Computed values

BEEF-vdW run on CaS [P63/mmc], +1% uniaxial strain along [11-20] finished: cell volume per atom = 24 Å^3/atom; vs experiment: unstrained CaS (Fm-3m): volume 23.03 Å³/atom (diffraction)
SevenNet-0+D3(BJ) (machine-learned potential) run on LiAlTe2O8 [C2/m] finished: frequency of the lowest Γ-point optical mode (negative values denote imaginary frequencies) = 95.36 cm^-1
HSE03+SOC run on CaTl2Te4 [Cccm], lattice parameters set to CaIn2Te4 values (remark: doubtful: the gap is so narrow that the bands may be crossed or inverted) finished: calculated lowest direct bandgap = 0.483 eV
SG4 run on Zr5C [R-3m] finished: calculated band-gap energy = 0.0 eV